First-principles data

compound; symmetry; case; theory; remark; result; expt.
Te2Se; Pnnm; -; r²SCAN+D3(BJ); -; relative energy E_rel (reference: R3m structure) 57.33 meV/atom; -
MgCdO2; R-3m; -; DFT-LDA; doubtful: it includes the strain energy of another functional's geometry; ΔEf -2.09 eV atom⁻¹; -
CdZnSSe; Pmm2, No. 25; +1.2% equibiaxial strain in (001); Stillinger-Weber (force field); -; "strain energy 2.307 meV/atom; avg. in-plane stress (+ = tension) 1.286 GPa"; -
ZrTiCu; P4/nmm, No. 129; -; r²SCAN; -; ρ0λ along c 23.43 10⁻¹⁶ Ω m²; -
KN3; R-3m, No. 166; -; HSEsol; without LO-TO splitting; highest-frequency Γ mode without LO–TO splitting 2294 cm-1; KN3 (I4/mcm): highest zone-centre phonon = 2002 cm⁻¹ (infrared)
Co2PdPt5; I4/mmm, No. 139; -; LDA (VWN); -; total magnetic moment per atom 0.70 μ_B/atom; -
NbNiAl2; Pmmn, No. 59; -; r²SCAN; -; ρ(300 K) 77.1 μΩ·cm; -
LaInSe2; R3m, No. 160; -; GGA-PBEsol; -; Debye temperature from elastic constants 169.9 K; -
Nb3TiC2Ge2; P3m1, No. 156; -; r²SCAN; -; ρ(300 K) 37.0 μΩ·cm; -
Mg2HfTiAg8; Immm, No. 71; -; GAM; -; ΔEf 0.10 eV atom⁻¹; -
Ba2AuO2Br; R-3m, No. 166; -; r²SCAN+D3(BJ)-ATM; -; ΔEf -2.27 eV atom⁻¹; -
Na2AgF3; Immm; -; HSE; -; calculated lowest direct bandgap 4.176 eV; -
CaCu2Sn2; C2/m, No. 12; -; GGA-PBEsol; -; softest optical mode frequency at q = 0 (negative if unstable) 97.63 cm-1; -
zinc blende CdS; -; -; r²SCAN; -; "a-axis length 5.883 Å; ρ 4.712 g/cm^3; mean nearest-neighbour distance 2.548 Å; shortest Cd–X distance (X in the first shell) 2.548 Å; longest Cd bond length in the first coordination shell 2.548 Å"; a = 5.818 Å (β (cubic)), density = 4.82 g/cm³ (cubic)
TiZn2Si; P4/mmm, No. 123; -; MACE-MPA-0 (machine-learned potential); -; softest optical mode frequency at q = 0 (negative if unstable) 136.1 cm-1; -
TiNbSnC; P63mc, No. 186; -; SG4; -; DOS near EF (about ±0.2 eV) 0.541 states/eV per atom; -
TeOS; P21/m, No. 11; -; HSE12; -; calculated energy band gap 2.59 eV; -
Sr2OPo; P4/nmm, No. 129; shear strain of +3% between the [001] and [110] directions; mBEEF; -; "strain energy 1.161 meV/atom; stress in shear 0.436 GPa"; -
Al3BP3As; Pmm2; +0.75% biaxial strain in the (001) plane; GGA-PBEsol; without LO-TO splitting; highest-frequency Γ mode without LO–TO splitting 635 cm-1; -
ZrCoPtZn; F-43m; -; HSE; -; calculated energy band gap 0.00 eV; -
PtNi2Co3; P4/mmm, No. 123; -; BEEF-vdW; -; volume 12.0 A^3/atom; -
Pt2Cu2Al; I4/mmm, No. 139; -; HSE; -; volume 13.5 A^3/atom; -
ScTiV2P2; I4mm, No. 107; -; PBEsol+DMFT; -; "max. long-lived d moment (PM state) 0.102 μB; maximum equal-time d-shell moment 1.802 μB; quasiparticle mass renormalization 1.185"; -
V3Ni2; I4/mmm, No. 139; -; GGA-PBEsol; without LO-TO splitting; highest-frequency Γ mode without LO–TO splitting 315 cm-1; -